Simulation summary

rhombohedral ordered AlP0.5As0.5 (space group R-3m), (11-20) facet, 3.6 Å thick by LDA → calculated Eg 0.16 eV
monoclinic ordered In3Se0.5S0.5 (space group P2/m) by PET-OMat-S (machine-learned potential) → enthalpy of mixing ΔH_mix from the R-3m end members In3Se and In3S 3.676 meV/atom
hexagonal Ti3AsSe3 (space group P63/m), (10-10) facet, 8.5 Å thick by r2SCAN → calculated Eg 0.00 eV
tetragonal CsNa2CuO2 (space group I4/mmm), V_{Cu}^{0} defect, vs. pure elements, 30 atoms/cell by N12 (remark: doubtful: it includes the strain energy of another functional's geometry) → formation energy 1.32 eV
monoclinic Fe11CoNi4 (space group C2/m) by r2SCAN → N(E) within ~0.4 eV of EF 0.659 states/eV per atom, spin polarisation of the electronic states near the Fermi level -58.66 %, largest atomic spin magnetic moment 2.907 Bohr magnetons
cubic YScInAl (space group F-43m), (110) facet, 5.0 Å thick by rev-vdW-DF2 → work function φ 3.63 eV
kesterite-type copper zinc tin sulfide, C_{S} defect, 1 in every 16 substituted by PBEsol → calculated HOMO-LUMO energy gap ΔEHL 0.000 eV
rhombohedral Zr2FeAl3 (space group R-3m), V_{Fe}^{0} defect, vs. pure elements, 24 atoms/cell by HSE06 (remark: doubtful: it includes the strain energy of another functional's geometry) → formation energy 1.47 eV
Au8Al (space group C2/m), (100) surface, 8.8 Å film by HSE06 (remark: doubtful) → work function φ 4.94 eV
alpha-PbO2-type GeO2 (space group Pbcn) by rigid-ion Morse (force field) → V/N 9.3 Å3/atom; vs measured: GeO2 (P42/mnm): volume 9.26 Å³/atom (diffraction)
monoclinic Ba2MgB2S6 (space group C2/m), V_{B}^{0} defect, 33-atom simulation cell by PBEsol (remark: doubtful) → total magnetic moment per cell 0.411 Bohr magnetons, largest atomic spin magnetic moment 0.046 Bohr magnetons
trigonal Hf3Zr3AuSb2 (space group P31m), Pb_{Sb} defect, 1 in every 6 substituted by PBEsol → N(E) within ~0.4 eV of EF 0.659 states/eV per atom
hexagonal URhAl (space group P-62m), Ru_{Rh} defect (next to 6 Al and 3 U), x_Ru = 16.7% by PBEsol → cell parameter a 6.670 Å, unit-cell parameter c 4.170 Å, average bond length at the dopant site (9 nearest neighbors) 2.679 Å, atomic volume change ΔΩ/Ω0 -0.336 %
Zr2TiS3Se3, Sn_{Zr} defect (next to 3 S and 3 Se) in a sheet, 1 in every 6 substituted by r2SCAN+rVV10 → CBM depth below vacuum 5.77 eV
trigonal IrCoPbO6 (space group P-31m) by PBEsol → heat of formation -0.91 eV per atom
trigonal Ni2In3 (space group P-3m1), Cd_{Ni} defect, 1 in every 12 substituted by AM05 (remark: doubtful: it includes the strain energy of another functional's geometry) → substitution energy E_sub 1.21 eV
monoclinic Cd2HgSeTe2 (space group Cm), (010) facet, 6.8 Å thick by N12-SX (remark: doubtful: it includes the strain energy of another functional's geometry) → surface energy 0.21 J m-2
PbFCl-type CaHCl (space group P4/nmm), Se substituting for Cl, 1 in 16 by r2SCAN+D3(BJ)-ATM → substitution energy E_sub 3.17 eV
tetragonal VSiSb (space group P4/nmm), (100) facet, 5.3 Å thick by HSE06 (remark: doubtful) → work function φ 4.16 eV
monoclinic ordered Ga0.8Al0.2Sb (space group Cm), Ga_{Sb}^{0} defect (site 5 of 5), vs. pure elements, 30 atoms/cell by r2SCAN (remark: doubtful: it includes the strain energy of another functional's geometry) → formation energy 1.27 eV
orthorhombic KTlSe3 (space group Cmc21), (110) facet, 12.0 Å thick by HSE06 → calculated Eg 1.61 eV
tetragonal MgAu14Al (space group P4/mmm), V_{Au}^{0} defect (site 5 of 5), 32-atom simulation cell by rMS-RPBEl → N(E) within ~0.4 eV of EF 0.320 states/eV per atom
InSn2Sb3 (space group I4/mmm), Te substituting for Sb (next to 1 In and 5 Sn), 1 in 15 by HSE06 → N(E) within ~0.4 eV of EF 0.422 states/eV per atom
cubic Sr2Ca6IrPd (space group Fm-3m), Pd_{i}^{0} defect, vs. pure elements, 30 atoms/cell by r2SCAN → formation energy -0.87 eV